formula & space group & system & method & remark & result & expt. \\
\hline
chalcopyrite CuGaS2 & I-42d & - & r²SCAN0 & - & calculated widest gap near the Fermi level 3.243 eV; calculated gap between filled and empty levels 3.243 eV & band gap 2.5 eV (10 K, free-exciton photoluminescence) \\
Ag$_{3}$In$_{4}$Sn & P3m1, trigonal & neutral antisite In on the Sn sublattice, supercell size: 32 atoms & SOGGA11 & doubtful & density of states within about 0.4 eV of the Fermi level 0.361 states/eV per atom & - \\
BaAl2S2Se2 & Cccm & neutral Li interstitial, 42-atom cell, from the pure elements & r2SCAN & - & formation energy 0.8 eV & - \\
Ti3Nb2Al2 & R-3m & neutral Nb vacancy, 28-atom cell & LAK & - & density of states within about 0.4 eV of the Fermi level 0.884 states/eV per atom & - \\
AlB2-type YSi$_{2}$ & - & Pd dopant on a Si site, substitution level 1/16 & r2SCAN & doubtful: the k-mesh, or the interpolation on it, may be too coarse & change in volume per atom -0.351 % & - \\
Ru2IrCuAl4 & P4/mmm & - & r2SCAN & - & lattice constant a 4.245 Å; lattice constant c 5.879 Å & - \\
ordered Ga$_{0.6}$Al$_{0.4}$As & C2/m, monoclinic & - & GFN1-xTB (tight binding) & - & volume 18 Å³/atom & - \\
GeS & Amm2, orthorhombic & Ga dopant on a Ge site (4-fold site), substitution level 1/12 & rVV10 & - & density of states within about 0.4 eV of the Fermi level 0.186 states/eV per atom & - \\
HfS$_{2}$ & R-3m, rhombohedral & ultrathin sheet, N = 2 layers & MGGAC & - & electron affinity 5.3 eV & - \\
Mn$_{6}$BGe$_{2}$ & P-62m, hexagonal & - & MACE-MPA-0 (machine-learned potential) & - & formation energy -0.2 eV/atom & - \\
PtPd$_{3}$In$_{4}$ & R3, rhombohedral & Co dopant on a Pd site, substitution level 1/12 & HSE06 & - & substitution energy 1.2 eV & - \\
SrZn$_{2}$Sn$_{2}$ & P2$_{1}$/m, monoclinic & - & r2SCAN & - & formation energy -0.4 eV/atom & - \\